First-principles data

Q: What does PBEsol give for Pt2Sn [I4/mmm]?
A: The phonon-induced electrical resistivity parallel to the basal plane at 300 K is 5.689 micro-ohm cm, the phonon-limited resistivity along the c axis at 300 K is 3.774 micro-ohm cm, the electron-phonon coupling constant λ is 0.252 and the mean free path le of conduction electrons at 300 K is 20.72 nm.

Task: estimate the r2SCAN result for TaRu5 [P-62m].
Answer: phonon-induced electrical resistivity parallel to the basal plane at 300 K 35.76 micro-ohm cm, phonon-limited resistivity along the c axis at 300 K 28.21 micro-ohm cm, electron-phonon coupling constant λ 0.730 and mean free path le of conduction electrons at 300 K 2.680 nm

Q: What does PBEsol give for Zr4GaGeC2 [P-6m2] (on the lattice of Zr4GaSnC2)?
A: The phonon-induced electrical resistivity parallel to the basal plane at 300 K is 33.15 micro-ohm cm, the phonon-limited resistivity along the c axis at 300 K is 72.66 micro-ohm cm, the electron-phonon coupling constant λ is 0.584 and the mean free path le of conduction electrons at 300 K is 6.877 nm.

Q: What does PBEsol give for Ta3RuN4 [P-3m1] (on the lattice of Mo3RuN4)?
A: The phonon-induced electrical resistivity parallel to the basal plane at 300 K is 35.54 micro-ohm cm, the phonon-limited resistivity along the c axis at 300 K is 176.4 micro-ohm cm, the electron-phonon coupling constant λ is 0.916 and the mean free path le of conduction electrons at 300 K is 3.838 nm.

Q: What does r2SCAN give for Nb4AlGeC2 [P-6m2]?
A: The phonon-induced electrical resistivity parallel to the basal plane at 300 K is 14.20 micro-ohm cm, the phonon-limited resistivity along the c axis at 300 K is 92.59 micro-ohm cm, the electron-phonon coupling constant λ is 0.316 and the mean free path le of conduction electrons at 300 K is 9.672 nm.

Q: What does r2SCAN give for LaNiZnSi [R3m] (on the lattice of LaNiZnAl)?
A: The phonon-induced electrical resistivity parallel to the basal plane at 300 K is 55.94 micro-ohm cm, the phonon-limited resistivity along the c axis at 300 K is 125.4 micro-ohm cm, the electron-phonon coupling constant λ is 1.127 and the mean free path le of conduction electrons at 300 K is 2.883 nm.

Q: What does r2SCAN give for NbRu4Zn2Ge [P4/mmm]?
A: The phonon-induced electrical resistivity parallel to the basal plane at 300 K is 18.33 micro-ohm cm, the phonon-limited resistivity along the c axis at 300 K is 20.01 micro-ohm cm, the electron-phonon coupling constant λ is 0.356 and the mean free path le of conduction electrons at 300 K is 5.702 nm.

Task: estimate the r2SCAN result for ScRhIn5 [P4/mmm].
Answer: phonon-induced electrical resistivity parallel to the basal plane at 300 K 13.56 micro-ohm cm, phonon-limited resistivity along the c axis at 300 K 20.59 micro-ohm cm, electron-phonon coupling constant λ 0.285 and mean free path le of conduction electrons at 300 K 11.86 nm

Task: estimate the PBEsol result for ZrIrAuZn [I-4m2] (remark: doubtful).
Answer: phonon-induced electrical resistivity parallel to the basal plane at 300 K 45.97 micro-ohm cm, phonon-limited resistivity along the c axis at 300 K 63.56 micro-ohm cm, electron-phonon coupling constant λ 0.154 and mean free path le of conduction electrons at 300 K 18.10 nm

Q: What does PBEsol give for Hf2Ge [I4/mcm]?
A: The phonon-induced electrical resistivity parallel to the basal plane at 300 K is 34.25 micro-ohm cm, the phonon-limited resistivity along the c axis at 300 K is 12.85 micro-ohm cm, the electron-phonon coupling constant λ is 0.258 and the mean free path le of conduction electrons at 300 K is 9.124 nm.
As measured, it has a resistivity of 40 μΩ cm (polycrystal, 293 K, four-probe).

Q: What does PBEsol give for TiTa2Al4 [I4/mmm] (remark: doubtful)?
A: The phonon-induced electrical resistivity parallel to the basal plane at 300 K is 56.53 micro-ohm cm, the phonon-limited resistivity along the c axis at 300 K is 42.39 micro-ohm cm, the electron-phonon coupling constant λ is 0.166 and the mean free path le of conduction electrons at 300 K is 9.453 nm.

Task: estimate the PBEsol result for Zr2Si [P63/mmc].
Answer: phonon-induced electrical resistivity parallel to the basal plane at 300 K 60.58 micro-ohm cm, phonon-limited resistivity along the c axis at 300 K 19.45 micro-ohm cm, electron-phonon coupling constant λ 0.201 and mean free path le of conduction electrons at 300 K 9.033 nm
Experiment gives Zr2Si (tetragonal, I4/mcm) a resistivity of 49.4 μΩ cm.